Simulation summary

In experiments on ZnAl2Se4 (I-4), the band gap is 3.52 eV (at 13 K, by optical spectroscopy, on a single crystal).
Q: What does DD-r2SCANH with spin-orbit coupling give for defect chalcopyrite ZnAl$_2$Se$_4$?
A: The theoretical band gap E$_g$ is 3.80 eV.

Q: What does Boltzmann equation in r2SCAN give for Ba$_3$Rh(CN)$_3$ [P6$_3$/m]?
A: The relative coherence contribution to the lattice thermal conductivity at room temperature (BTE, r2SCAN) is 10.48 %, the r2SCAN Boltzmann-transport lattice thermal conductivity anisotropy (highest/lowest direction) at room temperature is 1.75, the κ$_{lat}$ along the lowest-conductivity axis (T = 300 K, BTE, r²SCAN) is 1.48 W m-1 K-1, the average phonon linewidth-to-frequency ratio at room temperature from the Boltzmann transport equation with r2SCAN is 5.32 % and the average lattice thermal conductivity at room temperature from the Boltzmann transport equation with r2SCAN is 1.85 W m-1 K-1.

Q: What does DFT-r2SCAN give for baddeleyite-type TaON?
A: The ρ$_{calc}$ is 10.95 g/cm^3, the E$_{hull}$ (compound itself excluded from the hull) is -53 meV atom⁻¹ and the cohesion energy is 7.37 eV/atom.

Task: estimate the DFT-r2SCAN result for Nb7B4C4 [Immm].
Answer: bulk modulus B 293 GPa